{"compound": "MnSnTeO6", "space_group": "P321, #150", "method": "HSE06", "remark": "the magnetic order is undecided", "maximum local magnetic moment [Bohr magnetons]": 4.24, "μ_0M [T]": 0.00, "energy change from FM to the most stable non-FM ordering [meV per magnetic atom]": -4, "lab value": "ordered moment = 5.1 μB (chiral trigonal, MnSb2O6 type, for Mn, 3 K, neutron powder diffraction), saturation moment per atom = 0.5444 μB (chiral trigonal, MnSb2O6 type, powder, 2.5 K, pulsed-field magnetisation)"}
{"compound": "NaCaMnO4", "space_group": "Pnma, #62", "method": "r2SCAN+U", "maximum local magnetic moment [Bohr magnetons]": 1.55, "μ_0M [T]": 0.00, "energy change from FM to the most stable non-FM ordering [meV per magnetic atom]": -2}